Computed values

At the RPBE level, an atomically thin sheet of tantalum disulfide (TaS2) (R-3m, No. 166) (2-layer slab) shows a work function of 4.98 eV. As measured, TaS2 (P63/mmc) has a work function of 5.6 eV.
At the vdW-DF-C09 level, the (010) face of N3Nb2Ti (Cmcm, No. 63) (d_slab = 22.9 Å) shows a work function of 3.29 eV.
At the PBE level, the (10-10) face of MoN3W2 (P-62m, No. 189) (d_slab = 4.3 Å) shows a work function of 4.48 eV.
According to LDA, the (110) face of Al2CoRu (P4/mmm, No. 123) (d_slab = 8.2 Å) has a work function of 5.05 eV.
At the LDA level, the (110) face of CoGeNiSi (Pmm2, No. 25) (d_slab = 4.4 Å) shows a work function of 4.99 eV.
At the PBE level, the (100) face of O3PdSr2 (Immm, No. 71) (d_slab = 5.4 Å) shows a work function of 3.34 eV.
According to r²SCAN, Cl incorporated on the S sublattice in a sheet of molybdenum disulfide (MoS2) (Cl doping level: 4.17%) (remark: doubtful) has a work function of 4.30 eV.
According to PBEsol, the (10-10) surface of WN (P63mc) (7.5 Å film) has a work function of 4.44 eV. Experimentally, WN (phase not stated) has a work function of 5 eV.
At the r²SCAN level, the (001) face of CsO4Se (I4_1/amd, No. 141) (d_slab = 7.3 Å) shows a work function of 7.53 eV.
According to PBEsol, the (110) surface of WMo2 (I4/mmm) (8.9 Å film) has a work function of 4.79 eV.
At the MS2 level, a (0001) slab of zinc (Zn) (around 7 angstroms thick, outermost zinc swapped out for silver) (remark: doubtful) shows a work function of 4.81 eV.
At the PBEsol level, the (001) face of B20 GeRu (d_slab = 7.2 Å) shows a work function of 4.71 eV.